DFT results

formula & symmetry & case & method & remark & result & measured \\
\hline
monoclinic Nb₃Se₅S & Cm & - & PBE+D3(BJ) & doubtful & density of electronic states g(E) within roughly 0.4 eV on either side of the Fermi level 0.702 states/eV per atom & - \\
monoclinic BiSbSe₂Te & C2/m & free-standing 2D crystal, 2 layers & r2SCAN+rVV10 & - & valence band maximum below the vacuum level 5.5 eV & - \\
WC-type molybdenum phosphide (112̄0) surface & - & 11.3 Å film & RPBE & doubtful: it includes the strain energy of another functional's geometry & γ_surf 2.3 J/m² & - \\
orthorhombic Hf₂W₃Ti₃Si₈ & Pmm2 & - & PBE & - & calculated bandgap energy 0.0 eV & - \\
triclinic ordered Ga₀.₂Al₀.₈As₀.₂Sb₀.₈ (010) surface & P1 & 4.3 Å film & r2SCAN & - & mean nearest-neighbour distance 2.530 Å; slab thickness between the outermost nuclei 2.961 Å; shortest interatomic distance 2.388 Å & - \\
monoclinic Ga₆PAs₅ & Cm & - & PBE & - & average volume per atom 23 A^3/atom & - \\
orthorhombic Ti₂HfCN₂ & Imm2 & - & PET-MAD-S 1.6 (machine-learned potential) & - & average volume per atom 11 A^3/atom & - \\
monoclinic MgGe₂O₅ & Pc & - & PBE & - & heat of formation -1.9 eV per atom & - \\
rhombohedral ordered Rb₀.₅K₀.₅Cl (112̄0) surface & R3̄m & 9.0 Å film & PBEsol & - & EA 1.4 eV & - \\
orthorhombic ordered In₀.₄Ga₀.₂Al₀.₄Sb & Imm2 & - & PET-MAD-S 1.6+D3(BJ) (machine-learned potential) & - & compression modulus 48 GPa & - \\
rutile (titanium dioxide) & - & - & PBE & doubtful: it includes the strain energy of another functional's geometry & heat of formation -3.0 eV per atom & formation enthalpy = -943.9 kJ/mol, or -3.261 eV/atom (298 K, CODATA review of thermochemical data) \\
L12 Ni₃Fe (111) surface & Pm3̄m & 4.0 Å film & PBEsol & - & mean nearest-neighbour distance 2.386 Å; slab thickness between the outermost nuclei 1.950 Å; shortest interatomic distance 2.386 Å & - \\
rhombohedral ordered Mg₀.₅Cd₀.₅Te (112̄0) surface & R3m & 13.9 Å film & r2SCAN+rVV10 & doubtful: it includes the strain energy of another functional's geometry & γ_surf 0.4 J/m² & - \\
ordered PbTe₀.₅Se₀.₅ & - & free-standing 2D crystal & r2SCAN & doubtful: it includes the strain energy of another functional's geometry & heat of formation -0.5 eV per atom & - \\
covellite copper(II) sulfide (0001) surface & P6₃/mmc & 22.0 Å film & r2SCAN & - & work function Φ 3.8 eV & - \\
ilmenite cadmium metastannate & R3̄ & - & LDA & - & calculated bandgap energy 1.0 eV & band gap = 3.07 eV (ilmenite) \\